Calculated properties

## cubic Mn2IrSi (110) surface [F-43m, no. 216], thickness t = 4.1 Å
PBEsol results
net magnetic moment: 1.94 μB per atom

## tetragonal Ti4CuSe8 [I-4m2, no. 119], neutral C interstitial (C_i), 26-atom cell, μi = μi(pure element)
PET-MAD-S 1.6 (machine-learned potential) results
formation energy: 2.58 eV

## CdI2-type tin diselenide, Cu substituting for Sn (Cu_Sn), 1 out of 9
r2SCAN+rVV10 results
net spin moment of the cell: 1 μB
largest spin moment on one atom: 0.255 μB

## orthorhombic V3Mo2Sn [Cmmm, no. 65]
MACE-MPA-0 (machine-learned potential) results
formation energy: -0.06 eV per atom

## hexagonal LaRh6Ge3As [P-6m2, no. 187], Bi substituting for Ge (Bi_Ge), 1 out of 9
r2SCAN+SOC results
density of states within about 0.4 eV of the Fermi level: 0.402 states/eV per atom

## tetragonal MgHf4In5 (101) surface [P4/mmm, no. 123], thickness t = 9.2 Å
HSE06 results
theoretical band gap: 0.00 eV

## trigonal BaIrSbO6 [P312, no. 149], neutral Sb interstitial (Sb_i), 27-atom cell, μi = μi(pure element)
PBEsol results
formation energy: -1.81 eV

## orthorhombic PbSn2Te3 (100) surface [Immm, no. 71], thickness t = 9.0 Å
WC results
ionization potential: 4.46 eV

## monoclinic SrMg11Pt [C2/m, no. 12], Ca substituting for Sr (Ca_Sr), 1 out of 4
r2SCAN results
lattice constant a: 5.719 Å
lattice constant b: 14.35 Å
lattice constant c: 7.746 Å
mean distance from the doped site to its 20 nearest neighbours: 3.707 Å
change in volume per atom: -0.594 %

## tetragonal ZrTa2Al4 [I4/mmm, no. 139], neutral vacant Ta site (Va_Ta), calculated in a cell of 28 atoms
PBEsol results
density of states within about 0.4 eV of the Fermi level: 0.518 states/eV per atom

## NaMg2AlSe4 [I-42m], (100) surface, 12.6 Å film
HSE06 results
theoretical smallest direct gap: 2.559 eV

## tetragonal NdRh2Ge2 [I4/mmm, no. 139]
MS1 results
net magnetic moment: 0.64 μB per atom
expt.: saturation moment per atom 0.518 μB (in a saturating field, 4.2 K, extraction magnetometry)

## triclinic CdZnTe2 [P1, no. 1], Cu substituting for Zn (Cu_Zn) (site 1 of 3), 1 out of 6
r2SCAN+SOC results
remark: doubtful: it includes the strain energy of another functional's geometry
substitution energy: 1.25 eV

## hexagonal Ca2PtGe3 [P6/mmm, no. 191], Ga substituting for Ge (Ga_Ge), 1 out of 12
EV93 results
density of states within about 0.4 eV of the Fermi level: 0.311 states/eV per atom

## tetragonal Pt8In2P [P4/mmm, no. 123], neutral In-on-Pt antisite defect (In_Pt) (site 3 of 3), calculated in a cell of 33 atoms
HSE06 results
density of states within about 0.4 eV of the Fermi level: 0.195 states/eV per atom

## CaMgP2Se6 [R3]
vdW-DF-cx results
mean electron effective mass: 0.74 electron masses

## rhombohedral ZrTa3C4 [R-3m, no. 166], neutral vacant Ta site (Va_Ta) (site 2 of 2), calculated in a cell of 32 atoms
PBEsol results
density of states within about 0.4 eV of the Fermi level: 0.253 states/eV per atom

## triclinic ScAu3O6 [P-1, no. 2], Pt substituting for Au (Pt_Au) (site 1 of 3), 1 out of 9
rVV10 results
remark: doubtful: it includes the strain energy of another functional's geometry
substitution energy: -0.62 eV

## trigonal GaGeSb [P-3m1, no. 164], Si substituting for Ge (Si_Ge), 1 out of 8
PBEsol results
substitution energy: 0.18 eV

## monoclinic Sr2MgPoO6 [C2/m, no. 12]
DD-RSH-CAM results
remark: doubtful
theoretical widest gap near the Fermi level: 4.114 eV

## monoclinic CaMgF4 (110) surface [C2/c, no. 15], thickness t = 9.6 Å
HISS results
ionization potential: 9.66 eV

## Cd2ZnWO6 [P21/c], (010) surface, 8.2 Å film
r2SCAN results
electron affinity: 3.95 eV

## tetragonal Cs2GeI4 (100) surface [I4/mmm, no. 139], thickness t = 14.5 Å
HSEsol results
ionization potential: 5.15 eV

## hexagonal Rh3Pt [P6_3/mmc, no. 194]
PBEsol results
density of states within about 0.2 eV of the Fermi level: 1.835 states/eV per atom

## CsCl-type ruthenium monosilicide
HSE06 results
density of states within about 0.4 eV of the Fermi level: 0.117 states/eV per atom

## monoclinic HfSeTe [Pm, no. 6], 2D sheet, 1 ML
LDA results
remark: doubtful: it includes the strain energy of another functional's geometry
formation energy: -1.00 eV per atom

## TiAl3, (111) film, about 11 Å thick
PBEsol results
theoretical band gap: 0.00 eV

## trigonal LaPt2PdSi2 (11-20) surface [P-3m1, no. 164], thickness t = 10.5 Å
SG4 results
density of states within about 0.2 eV of the Fermi level: 0.491 states/eV per atom

## orthorhombic Mg6Ga5Al [Immm, no. 71]
PBEsol results
lowest optical phonon at the zone centre (negative if imaginary): 58.57 cm⁻¹

## tetragonal VZnGa2 (100) surface [I-4m2, no. 119], thickness t = 5.4 Å
HSE06 results
remark: doubtful: it includes the strain energy of another functional's geometry
surface energy: 1.29 J/m²

## monoclinic TiSn3S8 [C2/m, no. 12], In substituting for Sn (In_Sn) (site 1 of 2), 1 out of 6
TM results
theoretical widest gap near the Fermi level: 0.404 eV
theoretical gap between filled and empty levels: 0.000 eV

## monoclinic Y6As5S [C2/m, no. 12], Sc substituting for Y (Sc_Y) (site 2 of 2), 1 out of 18
PBEsol results
substitution energy: 0.53 eV